Calculated properties

Lu3Zr (Pm-3m) was studied in rev-vdW-DF2, where its mean atomic volume equals 26 Å3/atom.
Within WC, chalcopyrite magnesium silicon phosphide (I-42d) (uniaxially strained by -2.25% along [001]) is found to have a calculated energy band gap of 1.1 eV. Experiment gives unstrained MgSiP2 (chalcopyrite, I-42d) a band gap of 2.03 eV (298 K, pseudodirect, E perpendicular to c, photoconductivity).
Cu3AgIn (Cm) was studied in r²SCAN+D4, where its calculated energy band gap equals 0.0 eV.
Within DFT-LDA, Sc2SiGeSe6 (R3) (remark: without LO-TO splitting) is found to have a highest optical phonon frequency at Γ of 456 cm^-1.
Within HSE, VWO2 (R-3m) is found to have a mean atomic volume of 10 Å3/atom.
TiNb2N3 (P63mc) was studied in HSE (remark: doubtful: it includes the strain energy of another functional's geometry), where its E_f equals -1.0 eV/atom.
Within SevenNet-0 (machine-learned potential), Mg2B (P-3m1) is found to have a Hill-averaged shear modulus G_H of 24.85 GPa, a polycrystalline Young's modulus (Hill) of 67.67 GPa, an elastic stiffness coefficient c11 of 176.5 GPa, an elastic stiffness coefficient c12 of 87.93 GPa, an elastic stiffness coefficient c13 of 45.63 GPa and an elastic stiffness coefficient c33 of 87.82 GPa.
Al7P3As2Sb2 (R3m) was studied in GW (G₀W₀@r²SCAN), where its calculated minimum vertical band gap equals 1.595 eV.
GdCuOSe (P4/nmm) (uniaxially strained by +1.5% along [100]) was studied in AM05+U, where its total magnetic moment per atom equals 1.8 μB/atom.
silicon carbide (SiC) (Cmmm) (under an applied pressure of 3 GPa) was studied in BEEF-vdW, where its mean atomic volume equals 14 Å3/atom. Measurements on SiC (R3m) at ambient pressure find a volume of 10.33 Å³/atom (diffraction).
Within r²SCAN+rVV10, Pb2ZnO2Br2 (C2/m) is found to have an E_f of -1.4 eV/atom.
Within HSE12, RhPt (Pm-3m) is found to have a calculated energy band gap of 0.0 eV.
Within GGA-PBEsol, NbVW2 (Fm-3m) is found to have a bulk modulus B of 255 GPa.
Within PET-OMAD-S (machine-learned potential), Ti3Au (P4/mmm) (+1% biaxial strain in the (001) plane) is found to have a wavenumber of the lowest-lying optical phonon at the Brillouin zone centre (negative if imaginary) of 95.70 cm^-1.
GeAsSe (Pnna) was studied in rVV10, where its calculated energy band gap equals 1.1 eV.
MgZnS2 (Pmc21) was studied in r²SCAN, where its wavenumber of the lowest-lying optical phonon at the Brillouin zone centre (negative if imaginary) equals 67.60 cm^-1, its mean phonon thermal conductivity κ_ph at a temperature of 300 K equals 14.49 W/(m K) and its mean κ_lat of the monoisotopic crystal at T = 300 K equals 15.10 W/(m K).
Within r²SCAN, Nb2Ru2CN (Pm) (cell parameters taken from Mo2Ru2CN) is found to have a DOS near E_F (about ±0.2 eV) of 0.640 states/eV per atom, a direction-averaged Drude plasma frequency of 3.808 eV and a bulk resistivity × MFP, directional mean of 11.56 10⁻¹⁶ Ω m².
MgHfCu2 (P4/mmm) was studied in PET-OMat-S (machine-learned potential), where its mean atomic volume equals 16 Å3/atom.
Within TASK, MnIr (Cmmm) (remark: not the ground state) is found to have a total magnetic moment per atom of 1.7 μB/atom.
Cs3RbHFBr2 (Pm) was studied in EV93 (remark: doubtful), where its directional harmonic mean hole mass ⟨1/m_h*⟩⁻¹ equals 2.854 m_e.
In2Al2NP3 (Amm2) (-1.5% biaxial strain parallel to (001)) was studied in GFN1-xTB (tight binding), where its wavenumber of the lowest-lying optical phonon at the Brillouin zone centre (negative if imaginary) equals 22.58 cm^-1.
Sn5S2Te3 (Cm) (-2% biaxial strain parallel to (001)) was studied in GGA-PBEsol, where its calculated energy band gap equals 0.0 eV.
Within PET-OMAD-S (machine-learned potential), WMoGeSi3 (P4/mmm) is found to have an E_f of -0.4 eV/atom.
GaAl3SbAs3 (Pmm2) was studied in GGA-PBEsol, where its Hill-averaged shear modulus G_H equals 37.22 GPa, its polycrystalline Young's modulus (Hill) equals 94.05 GPa, its frequency of the highest optical mode at Γ in the computed cell equals 365.1 cm^-1, its alloy formation enthalpy from the Pmm2 parent compounds GaAl3As4 and GaAl3Sb4 equals 10.77 meV/atom, its Poisson's ratio (Voigt–Reuss–Hill average) equals 0.263 and its Vickers hardness predicted by an empirical model equals 5.620 GPa.